First-principles data

Zr-substituted perovskite PbTiO₃ (4 Zr on Ti sites per 8 formula units), Cc structure, single quasi-random supercell, no applied stress, pseudo-cubic axes a, b, c from shortest to longest
functional: LDA
remark: not checked against measurements
a-axis lattice constant: 3.982 Å
unit-cell edge length b: 4.031 Å
unit-cell dimension c: 4.031 Å
volume per f.u.: 64.70 Å^3
mean angle subtended at a shared anion by adjacent octahedral cations: 162.3 °
greatest deviation of any interaxial angle from 90°: 0.3 °

anatase TiO2 with 1 Y for Ti and 1 P for Ti in 16 formula units, lowest arrangement found, stress-free, space group Pm, the ideal anatase cell's axes a ≤ b
functional: GGA-PBEsol
remark: not checked against measurements
a-axis lattice constant: 3.703 Å
unit-cell edge length b: 3.855 Å
unit-cell dimension c: 9.804 Å
volume per f.u.: 34.98 Å^3
greatest deviation of any interaxial angle from 90°: 0.1 °

layered hexagonal (held flat) AlN with Fe on 4.17% of the cation sites, stress-free, one quasi-random Al46Fe2N48 cell
functional: r2SCAN+rVV10
remark: not checked against measurements
a-axis lattice constant: 3.295 Å
cell length c: 4.145 Å

polar orthorhombic (Pca21) ZrO2 with Mg on 6.25% of the cation sites and W on 6.25% of the cation sites, stress-free, one quasi-random Zr28Mg2W2O64 cell
functional: GGA-PBEsol
remark: not checked against measurements
a-axis lattice constant: 5.247 Å
cell parameter b: 5.028 Å
cell length c: 5.058 Å

orthorhombic In₄NiCa in Cmcm, No. 63
functional: RPBE
cell parameter a: 4.5092 Å
cell parameter along the b axis: 17.0553 Å
cell length c: 7.5333 Å
lab value: a = 4.401, b = 16.549, c = 7.294 Å (diffraction, on the paper's own axes)

layered hexagonal AlN alloyed with Be and Ge (4.17% and 4.17% of the cation sublattice, respectively), flat layers imposed, σ = 0, single SQS configuration, Al₄₄Be₂Ge₂N₄₈
functional: r2SCAN+rVV10
remark: not checked against measurements
a-axis lattice constant: 3.271 Å
cell length c: 4.168 Å

wurtzite ZnO doped with In (8.33% of cation sites), charge-compensated by cation vacancies (4.17% of cation sites), σ = 0, single SQS configuration, Zn₄₂In₄O₄₈
functional: GGA-PBEsol
remark: not checked against measurements
a-axis lattice constant: 3.269 Å
cell length c: 5.199 Å

rock-salt Al₀.₆₇Sc₀.₃₃N co-doped with 4.17 at.% Mg and 4.17 at.% Si (cation basis), σ = 0, single SQS configuration, Al₂₈Sc₁₆Si₂Mg₂N₄₈
functional: r²SCAN
remark: not checked against measurements
a-axis lattice constant: 4.224 Å

layered hexagonal GaN alloyed with Ca and Si (8.33% and 8.33% of the cation sublattice, respectively), flat layers imposed, epitaxially strained to the (0001) plane of the wurtzite phase at 0% biaxial strain, single Ga₄₀Ca₄Si₄N₄₈ SQS
functional: GGA-PBEsol
remark: not checked against measurements
a-axis lattice constant: 3.206 Å
cell length c: 5.039 Å

rock salt AlN with Li on 8.33% of the cation sites and Ti on 16.7% of the cation sites, stress-free, one quasi-random Al36Ti8Li4N48 cell
functional: GGA-PBEsol
remark: not checked against measurements
a-axis lattice constant: 4.091 Å

layered hexagonal AlN alloyed with Mg and W (37.5% and 12.5% of the cation sublattice, respectively), flat layers imposed, σ = 0, single SQS configuration, Al₂₄Mg₁₈W₆N₄₈
functional: r2SCAN+rVV10
remark: not checked against measurements
a-axis lattice constant: 3.422 Å
cell length c: 4.272 Å

rock-salt AlN co-doped with 8.33 at.% Be and 8.33 at.% Hf (cation basis), σ = 0, single SQS configuration, Al₄₀Be₄Hf₄N₄₈
functional: r2SCAN+rVV10
remark: not checked against measurements
a-axis lattice constant: 4.090 Å